First-principles data

| Compound | Space group | System | experiment | Functional | Remark | Result |
|---|---|---|---|---|---|---|
| InTe | - | two-dimensional structure, bilayer, parallel stacking, Te above a hollow site | - | HSE06@PBE | doubtful | electron affinity 3.73 eV |
| InGaSe₂ | - | two-dimensional structure, two monolayers in the same orientation, selenium above selenium | - | PBE+D3 | doubtful | electron affinity 4.70 eV |
| stishovite (SiO₂) | - | - | density = 4.29 g/cm³ (stishovite, quenched, zero pressure), a = 4.179, c = 2.665 Å (powder) | PBE | - | density 4.128 g/cm³; mean distance to the nearest neighbour 1.774 Å; lattice constant a 4.238 Å; lattice constant c 2.691 Å; mean distance from Si to its 6 nearest neighbours 1.796 Å |
| Au | - | - | volume = 16.88 Å³/atom (293 K, diffraction) | r2SCAN | - | volume 17.6 Å³/atom |
| Y₂In | #194 | - | - | LAK | doubtful: it includes the strain energy of another functional's geometry | formation energy -0.45 eV/atom |
| rutile TiO2 | P42/mnm | - | shear modulus = 111 GPa (rutile), Young's modulus = 284.2 GPa (density 4250 kg/m3, read from graph), C11 = 268 GPa (single crystal, 300 K), C12 = 177 GPa (rutile, 298 K), C13 = 146.6 GPa (rutile, single crystal), C33 = 483.95 GPa (rutile, single crystal, 298 K) | rigid-ion Morse (force field) | - | shear modulus (Hill average) 131.7 GPa; Young's modulus (Hill average) 331.0 GPa; elastic constant C11 348.0 GPa; elastic constant C12 160.4 GPa; elastic constant C13 144.8 GPa; elastic constant C33 456.6 GPa |
| Pb₂Cd₂Se₂TeS | #7 | m/n superlattice, m = 2, n = 2 | - | PET-OMAD-S (machine-learned potential) | - | formation energy -0.45 eV/atom |
| AlGaNP | #6 | m/n superlattice, m = 1, n = 1 | - | PET-MAD-S 1.6 (machine-learned potential) | - | bulk modulus 115 GPa |
| GaS | - | sheet, two layers, parallel, S over S | - | HSE06@PBE | - | ionization energy 6.55 eV |
| Cd₂SiGeN₄ | #156 | m/n superlattice, m = 2, n = 2 | - | PET-MAD-S 1.6 (machine-learned potential) | - | volume 12.8 Å³/atom |
| PtSe₂ | - | two-dimensional structure, 2L, θ = 180°, Se aligned over a deeper Se atom | - | PBE+D3(BJ) | - | binding energy of the two layers 0.514 J/m² |
| La2ScAlO6 | P4/mmm | 2 + 2 superlattice | - | PBE | - | hole mass (harmonic mean over directions) 0.786 m_e |